Simulation summary

PBEsol0 gives Pb2ZrTiO6 (lead zirconate titanate 50/50) [P4/mmm, tetragonal] (relaxed from Cmmm) (remark: doubtful: the step to a band edge, which was taken from another method's bands, may not hold here) a computed smallest direct gap of 4.312 eV. HSE06 gives Mg2AsF [R3m, rhombohedral] a computed smallest direct gap of 1.770 eV. HSE06@PBE gives wurtzite magnesium monoxide [P6_3mc, hexagonal] a computed smallest direct gap of 4.989 eV. In the lab, MgO (rock-salt, Fm-3m) shows a band gap of 8.0 eV (approximate value). mBJ gives Mg3Sb2 (trimagnesium diantimonide) [P-3m1, trigonal] a computed smallest direct gap of 1.731 eV. PBE0@PBE predicts that scheelite-type KO4I has a computed smallest direct gap of 5.227 eV. PBEsol gives W2MoO9 [Cmmm] (+3% biaxial strain in the (010) plane, other dimensions held) a computed smallest direct gap of 0.848 eV. HSE06@PBE predicts that MgCdSnGeO6 [R3] (+1% uniaxial strain along [1-100]) has a computed smallest direct gap of 3.192 eV. GFN1-xTB (tight binding) gives AlB3N4 [Imm2, orthorhombic] (1.5 GPa) (remark: doubtful: it relaxed to a cell whose proportions differ from the given one's by over 8%) a computed smallest direct gap of 1.671 eV. HSEsol predicts that CuPt-ordered In0.5Ga0.5As [R3m, rhombohedral] has a computed smallest direct gap of 0.154 eV. Experiment gives In0.5Ga0.5As (alloy, F-43m) a band gap of 0.72 eV (polycrystal, 300 K, direct, n = 5e16 to 2.5e18 cm-3, photoconductivity). PBEsol predicts that CdZn2SeTe2 [Cm] (+2.4% biaxial strain in the (010) plane, other dimensions held) has a computed smallest direct gap of 0.453 eV. PBEsol predicts that ordered Mg0.5Cd0.5Te [I-42d, tetragonal] has a computed smallest direct gap of 1.503 eV. GLLB-SC predicts that PbSi5C6 [P3m1, trigonal] has a computed smallest direct gap of 1.372 eV. HSE06 predicts that In5Cl9 [R-3c, rhombohedral] (-1.2% equibiaxial strain in (0001)) (remark: doubtful: the k-points may have missed a band edge, or a crossing of bands) has a computed smallest direct gap of 3.689 eV. HSE06@PBE gives ordered In0.5Al0.5Sb [R3m, rhombohedral] (-3% uniaxial deformation along [0001]) a computed smallest direct gap of 0.847 eV. HSE06@PBE predicts that ordered Mg0.2Zn0.8O [C2/m, monoclinic] (+2.25% [001] uniaxial strain, lateral dimensions fixed) has a computed smallest direct gap of 3.454 eV. As measured, Mg0.2Zn0.8O (alloy, Fm-3m) has a smallest direct gap of 4.73 eV (film, abstract says band gap). GW (G0W0 from PBE) gives Zn3SeTe2 [P3m1, trigonal] a computed smallest direct gap of 1.046 eV. PW91 gives α-PbO2-type germanium(IV) oxide a computed smallest direct gap of 1.488 eV. Experiment gives GeO2 (rutile, P42/mnm) a band gap of 4.68 eV (10 K, optical absorption). GW (G0W0 from PBEsol) predicts that wurtzite beryllium telluride [P6_3mc, hexagonal] (-2.25% equibiaxial strain in (0001)) has a computed smallest direct gap of 4.022 eV. Measurements on unstrained BeTe (F-43m) find a smallest direct gap of 4.1 eV (298 K). GW (G0W0 from PBEsol) gives c-zirconium(IV) oxide (6 GPa) a computed smallest direct gap of 5.298 eV. Experimentally, ZrO2 (monoclinic, P21/c) at ambient pressure has a smallest direct gap of 5.3 eV (electron energy loss spectroscopy). PBE0@PBE predicts that 3C-carborundum [F-43m, cubic] has a computed smallest direct gap of 6.396 eV. As measured, it has a smallest direct gap of 6.0 eV (3C, 298 K). optB88-vdW gives SnGe3S4 [Pm] (+1% uniaxial strain along [100], other dimensions held) a computed smallest direct gap of 0.428 eV. In the lab, Ge0.75Sn0.25S (Pnma) shows a smallest direct gap of 1.43 eV (nanostructure, diffuse reflectance). HSE03 predicts that Cu2GaAlO4 [P2/m, monoclinic] has a computed smallest direct gap of 2.786 eV. HSE06@PBE predicts that Ba2HfO4 [I4/mmm] (-1% uniaxial strain along [001]) has a computed smallest direct gap of 5.224 eV. rev-vdW-DF2 gives ScGeBi3Te7 [P3m1, trigonal] a computed smallest direct gap of 0.680 eV. r2SCAN gives Au3SbS3 [R3c, rhombohedral] a computed smallest direct gap of 1.245 eV. GFN1-xTB (tight binding) gives WMoS3Se [Cm, monoclinic] ((100) in-plane biaxial strain of -3%, no out-of-plane cell relaxation) a computed smallest direct gap of 1.476 eV. HSE06+D3(BJ) predicts that wurtzite gallium mononitride (-1% equibiaxial strain in (0001)) has a computed smallest direct gap of 3.039 eV. In experiments on unstrained GaN (2H, P63mc), the band gap is 3.4 eV. TPSS gives a two-dimensional structure of ScNbN2Br2 a computed smallest direct gap of 0.805 eV. PBE gives ordered Si1.5Ge1.5N4 [Pm, monoclinic] (+3% shear deformation between [100] and [010]) a computed smallest direct gap of 3.136 eV. PBEsol+D3(BJ) gives Zn4SnSiO8 [I-4, tetragonal] ((110) in-plane biaxial strain of -1.5%, no out-of-plane cell relaxation) a computed smallest direct gap of 2.005 eV. PBE+D3(BJ) gives AlB7N8 [Cmm2, orthorhombic] (-1.5% [100] uniaxial strain, lateral dimensions fixed) a computed smallest direct gap of 4.057 eV. SCAN gives beta-lithium orthoarsenate (+1.2% uniaxial deformation along [001]) a computed smallest direct gap of 4.821 eV.